DFT results

Li2PdO2 in Immm by r²SCAN+rVV10 → volume 10 Å³/atom; vs expt.: volume = 10.41 Å³/atom (diffraction)